First-principles data

rhombohedral WS2 | LDA (VWN) | calculated direct band gap 1.864 eV [experiment: smallest direct gap 2.06 eV (3R, 77 K, A exciton transition energy, exciton binding not added)]
alpha-AlPO4, uniaxial [11-20] strain of -3% | DFT-PBE | calculated direct band gap 5.933 eV
Ge2Sb2S5 (Cm, no. 8) | HSE06@PBE | calculated direct band gap 0.639 eV
O3-RhNaO2, -1.5% biaxial strain parallel to (0001) | HSE06@PBE | calculated direct band gap 3.161 eV [experiment: unstrained RhNaO2 (R-3m): band gap 1.8 eV (298 K, UV-vis diffuse reflectance)]
cubic zinc-blende AlN, constrained to the GaN lattice | WC | calculated direct band gap 3.391 eV [experiment: AlN (F-43m): smallest direct gap 5.93 eV (film, spectroscopic ellipsometry)]
ordered BaHf0.5Zr0.25Ti0.25O3 (I4mm, no. 107), uniaxial [100] strain of -1% | DFT-PBE | calculated direct band gap 2.734 eV
TiSrO3 (R3m, no. 160) | DFT (LDA) | calculated direct band gap 2.555 eV [experiment: TiSrO3 (perovskite, Pm-3m): smallest direct gap 3.75 eV (ellipsometry)]
wurtzite InAs, (0001) plane strained biaxially by +1%, remaining dimensions unchanged | DFT-HSE06 | calculated direct band gap 0.422 eV [experiment: InAs (wurtzite, P63mc): band gap 0.48 eV (nanostructure, 10 K, polarized photocurrent spectroscopy)]
PbAs2O6 (P-31m, no. 162), pressurized to 2.5 GPa | DFT-PBEsol | calculated direct band gap 2.707 eV
WSTe (P-3m1, no. 164) | DFT-r2SCAN | calculated direct band gap 1.687 eV
AgInBr2 (P-3m1), +1.5% biaxial strain in the (0001) plane | B3LYP | calculated direct band gap 2.908 eV
ordered AlP0.5As0.5 (P-4m2, no. 115) | HSE06@PBE | calculated direct band gap 2.130 eV